Calculated properties

When MgHf₂Zr (No. 99) is calculated with PET-OMAD-S (machine-learned potential), the atomic volume is 21.9 Å³/atom.
When PdPtNi2Ge2 (P21/m) is calculated with PBEsol, the atomic volume is 13.4 Å³/atom.
We ran PBEsol on NiRhAgCu3 (I4/mmm) and found that its atomic volume is 12.5 Å³/atom.
When BaCu₂Ga₅ (No. 12) is calculated with HSE06, the atomic volume is 19.0 Å³/atom.
We ran PET-MAD-S 1.6 (machine-learned potential) on Cu₃Zn (No. 194) and found that its atomic volume is 11.9 Å³/atom.
When Ba₂SO (No. 58) is calculated with HSE06, the atomic volume is 27.2 Å³/atom.
When Mg₂SeI₂ (No. 164) is calculated with r²SCAN+D3(BJ), the atomic volume is 28.1 Å³/atom.
When Hf₅ZrCo₂ (No. 8) is calculated with r2SCAN, the atomic volume is 19.2 Å³/atom.
In the lab, PbSnO3 (Fd-3m) shows a volume of 15.39 Å³/atom (diffraction). We ran r²SCAN+rVV10 on PbSnO₃ (No. 148) and found that its atomic volume is 16.4 Å³/atom.
We ran MACE-MPA-0 (machine-learned potential) on Y₃Ni₂Au₂ (No. 2) and found that its atomic volume is 21.5 Å³/atom.
In the lab, Pb (Fm-3m) shows a volume of 30.33 Å³/atom (diffraction). When Pb (No. 141) is calculated with PBEsol+SOC, the atomic volume is 31.4 Å³/atom.
When Rh₇Pt₂ (No. 162) is calculated with PBEsol, the atomic volume is 13.9 Å³/atom.